Calculated properties

Within non-SCC DFTB (tight binding), β-quartz silica (at 2 GPa) is found to have an atomic volume of 12.8 Å³ per atom. In the lab, SiO2 (P6222) at ambient pressure shows a volume of 13.23 Å³/atom (diffraction). Al$_{3}$GaO$_{6}$ (#146) was studied in r2SCAN meta-GGA, where its formation enthalpy equals -3.05 eV atom⁻¹. CoHfNiSi$_{2}$ (#119) was studied in r2SCAN+rVV10, where its net magnetic moment μ equals 0.24 μB per atom. Mn$_{8}$Nb$_{3}$Si (#156) was studied in DFT (PBE), where its maximum local spin moment equals 0.980 μB.